monoclinic InLiGeTe4 (Pc); r2SCAN+rVV10; average volume per atom 33.0 Å³ per atom
hexagonal Ta2AlN3 (P6_3/mmc); r2SCAN; average volume per atom 9.9 Å³ per atom
orthorhombic Au3AcBa2Si3 (Amm2); r2SCAN+rVV10; average volume per atom 26.1 Å³ per atom
rhombohedral Cd6KAs4 (R-3m); r2SCAN; average volume per atom 26.1 Å³ per atom
famatinite Cu3SbS4; r2SCAN+rVV10; average volume per atom 19.1 Å³ per atom; vs lab value: volume 19.55 Å³/atom (diffraction)
orthorhombic AlOI (Pca2_1); r2SCAN+rVV10; average volume per atom 22.6 Å³ per atom
LiMgPO4 (I-4); r2SCAN; average volume per atom 12.0 Å³ per atom; vs lab value: LiMgPO4 (Pnma): volume 10.05 Å³/atom (diffraction)
orthorhombic Sn2Na7H (Cmcm); r2SCAN; average volume per atom 25.1 Å³ per atom
tetragonal AgSrO2 (P4/mmm); r2SCAN+rVV10; average volume per atom 14.6 Å³ per atom
monoclinic La5CsTe8 (C2/m); r2SCAN+rVV10; average volume per atom 42.2 Å³ per atom
cubic BeTa6Ge (Pm-3); r2SCAN; average volume per atom 16.6 Å³ per atom
monoclinic ThC4 (C2/m); r2SCAN; average volume per atom 12.2 Å³ per atom
LiBeP (P63mc); r2SCAN+rVV10; average volume per atom 12.0 Å³ per atom; vs lab value: LiBeP (P4/nmm): volume 13.15 Å³/atom (diffraction)
tetragonal RuCaSi (P4/nmm); r2SCAN+rVV10; average volume per atom 19.8 Å³ per atom
rhombohedral SnNaS2 (R-3m); r2SCAN; average volume per atom 22.1 Å³ per atom
cubic AlLiCs2Br6 (Fm-3m); r2SCAN+rVV10; average volume per atom 29.6 Å³ per atom
SrRuPdAs2 (I-4m2); r2SCAN; average volume per atom 20.3 Å³ per atom
CsAsH2 (Cmcm); r2SCAN+rVV10; average volume per atom 22.9 Å³ per atom
rock salt GeS (Fm-3m); r2SCAN; average volume per atom 19.6 Å³ per atom; vs lab value: GeS (Pnma): volume 20.54 Å³/atom (diffraction)
monoclinic Bi6NiBr (Cm); r2SCAN+rVV10; average volume per atom 31.5 Å³ per atom
Cs3Sc2Cl9 (R-3c); r2SCAN+rVV10; average volume per atom 29.2 Å³ per atom; vs lab value: volume 30.19 Å³/atom (diffraction)
ThZrPt (F-43m); r2SCAN; average volume per atom 26.8 Å³ per atom
tetragonal Ta2Rb3NCl10 (I4/mmm); r2SCAN+rVV10; average volume per atom 28.1 Å³ per atom
tetragonal AlK2HF4 (P4/mmm); r2SCAN; average volume per atom 15.6 Å³ per atom
tetragonal CuTi2Sb3 (P-4m2); r2SCAN; average volume per atom 19.7 Å³ per atom; vs lab value: volume 22.18 Å³/atom (diffraction)
cubic Hg4Pd (Im-3m); r2SCAN+rVV10; average volume per atom 24.2 Å³ per atom
TlAuI2 (R-3m); r2SCAN+rVV10; average volume per atom 35.3 Å³ per atom
tetragonal Sn4IrSc (I4/mcm); r2SCAN; average volume per atom 22.6 Å³ per atom
cubic CuKH3 (Pm-3m); r2SCAN; average volume per atom 10.0 Å³ per atom
cubic LaNaO2 (Fd-3m); r2SCAN; average volume per atom 16.6 Å³ per atom
monoclinic ReLiO4 (P2/c); r2SCAN+rVV10; average volume per atom 10.7 Å³ per atom; vs lab value: ReLiO4 (P-1): volume 14.47 Å³/atom (diffraction)
cubic Be4PtNi3 (Im-3m); r2SCAN; average volume per atom 9.4 Å³ per atom